DFT results

formula & symmetry & system & functional & remark & calculated bandgap energy [eV] & experiment \\
\hline
ordered Rb0.5K0.5ZnAs & No. 164 & - & M06-SX & - & 1.0 & - \\
MgNi5 & No. 65 & - & LDA & - & 0.0 & - \\
In2GaAlN4 & P-42m & -3% biaxial strain in the (001) plane & HSE06 & - & 1.9 & - \\
SrPdO3 & No. 186 & - & r2SCAN & - & 1.9 & - \\
MgNi2Al & P4/mmm & +2.25% uniaxial strain along [110] & HSE06 & - & 0.0 & - \\
In2Al2P3Sb & Cm & - & M06-2X & - & 3.6 & - \\
AgCu2AsO4 & No. 121 & - & HISS & doubtful: it relaxed to a cell whose proportions differ from the given one's by over 8% & 1.5 & - \\
RuCu3 & No. 221 & - & r2SCAN & - & 0.0 & - \\
NbCd2Ag & No. 123 & - & HSE06 & - & 0.0 & - \\
SnHgS2 & No. 166 & - & SCAN0 & - & 1.7 & - \\
HgZn2S2Se & Imm2 & - & r2SCAN & - & 1.0 & - \\
HfPtS4 & No. 164 & cell parameters taken from HfZrS4 & MN12-SX & - & 1.9 & - \\
LaYRhPd & No. 38 & cell parameters taken from LaYRhNi & r²SCAN+rVV10 & - & 0.0 & - \\
YSc2AlN4 & No. 166 & (10-10) in-plane biaxial strain of -0.8% & M06-SX & - & 1.4 & - \\
TaRhAu2 & No. 123 & cell parameters taken from TaRhNi2 & LDA & - & 0.0 & - \\
AlB3N4 & No. 115 & (001) in-plane biaxial strain of +3.6% & r2SCAN & - & 3.6 & - \\
BaMg2S3 & No. 164 & - & DD-PBE0 & - & 2.8 & - \\
La2SeO5 & No. 39 & - & TPSSh & - & 4.5 & - \\
fcc Ir & Fm-3m & -0.75% uniaxial strain along [111] & HSE06 & - & 0.0 & unstrained Ir (Fm-3m): band gap = 0 eV (a metal, no gap) \\
MgYCu3Ag & No. 160 & - & HSE06 & - & 0.0 & - \\
Cu2CdSiSe4 & Pmn21 & +2.25% shear strain between [100] and [001] & LDA & - & 0.2 & - \\
CaLaCuGa & F-43m & - & HSEsol & - & 0.0 & - \\
K2ThCu2S4 & C2/m & +0.5% biaxial strain in the (100) plane & CAM-B3LYP+SOC & - & 4.9 & unstrained K2ThCu2S4 (C2/m): optical gap = 2.17 eV (at an unstated temperature, by optical spectroscopy) \\
MgCd2WO6 & No. 146 & under +3% shear between [0001] and [11-20] & DD-r²SCANH+SOC & - & 4.6 & - \\
Hf2CTe & No. 166 & - & HSE06 & - & 0.0 & - \\
Cd2MnI5Cl & No. 8 & +3% [100] uniaxial strain, lateral dimensions fixed & DSH & - & 4.0 & - \\
InAl2PAs2 & Imm2 & at 1 GPa & r2SCAN & - & 1.9 & - \\
BaMgC2O6 & No. 148 & - & HISS & - & 7.2 & - \\
monoclinic aluminum niobate & - & - & PBE0+SOC & - & 5.9 & - \\
K3OBr & No. 127 & - & HSE06 & - & 2.1 & - \\
ordered Ta1.5Nb0.5HfC3 & No. 156 & cell parameters taken from Ta3NbTi2C6 & TPSS & - & 0.0 & - \\
W10AgAu & No. 12 & - & r2SCAN & - & 0.0 & - \\